| crystal | space group | case | theory | remark | result | experiment |
|---|---|---|---|---|---|---|
| Al2Ga2N3P | Cm | - | PET-MAD-S 1.6 (machine-learned potential) | - | E_f -0.8 eV atom⁻¹ | - |
| KNaIn2Si2 | P4mm | - | PBEsol | - | volume per atom 26 Å³ per atom | - |
| RbHCl2 | I4/mcm | - | PBEsol | - | bulk elastic modulus 14 GPa | - |
| RbFeSe2 | C2/c | - | optB86b-vdW+U | - | calculated bandgap 1.1 eV | - |
| Hf2ZrPd3Zn6 | Imm2 | - | r2SCAN | without LO-TO splitting | maximum zone-center phonon frequency (no LO-TO splitting) 218 cm⁻¹ | - |
| InGa5AlAs7 | R3m | - | PET-MAD-S 1.6 (machine-learned potential) | - | E_f -0.4 eV atom⁻¹ | - |
| Fe4Ga3Ge | P4/mmm | - | PBEsol | - | density of states within about 0.2 eV of the Fermi energy 0.988 states/eV per atom; spin polarization P close to the Fermi level -53.57 %; GH 94.04 GPa; VRH Young's modulus 243.9 GPa; C11 292.0 GPa; C12 156.9 GPa | - |
| SrScAg5 | I-4m2 | - | r2SCAN+D3(BJ)-ATM | - | density of states within about 0.2 eV of the Fermi energy 0.524 states/eV per atom | - |
| ZrTiNSe | R3m | - | RPA@r2SCAN | doubtful: it includes the strain energy of another functional's geometry | E_f -1.5 eV atom⁻¹ | - |
| YHfRu2 | P4/mmm | - | OFR2 | - | density of states within about 0.4 eV of the Fermi energy 0.502 states/eV per atom | - |
| Sr2SnO4 | P21/m | - | revPBE0 | - | calculated bandgap 5.0 eV | Sr2SnO4 (Cmce): optical gap 4.6 eV (roughly, at an unstated temperature, by optical absorption) |
| MoAs | P-6m2 | -3% uniaxial strain along [0001], other dimensions held | r2SCAN | - | average nearest-neighbor distance 2.518 Å; minimum first-shell distance around As 2.518 Å; longest As bond length in the first coordination shell 2.518 Å | - |